| Compound | Symmetry | Case | Method | Remark | Result | experiment |
|---|---|---|---|---|---|---|
| indium(II) telluride | C2/m, No. 12 | under biaxial strain of +1.5% in the (001) plane, other dimensions fixed | PBE+D3 | doubtful: the gap is so narrow that the bands may be crossed or inverted | computed smallest valence-to-conduction band gap at the same k-point 0.209 eV | unstrained InTe (I4/mcm): band gap 0.22 eV (polycrystal, optical absorption) |
| FePtPdNi | R3m, No. 160 | - | EAM (force field) | - | lowest optical-branch frequency at the BZ center (negative for an imaginary mode) 65.36 cm-1 | - |